Crystal & Symmetry & System & Theory & Calculated widest DOS gap near the Fermi level EF [eV] & Calculated gap between the highest occupied and lowest unoccupied levels [eV] & net magnetic moment of the simulation cell (spin only) [μB] & Largest local spin magnetic moment μ_spin [μB] & measured \\
\hline
chalcopyrite AgAlS2 & I-42d & Fe substituting for Al, 25% Fe & DFT-HSE06 & 1.889 & 1.889 & 5 & 3.904 & undoped AgAlS2 (I-42d): band gap = 3.13 eV (single crystal, room-temperature gap) \\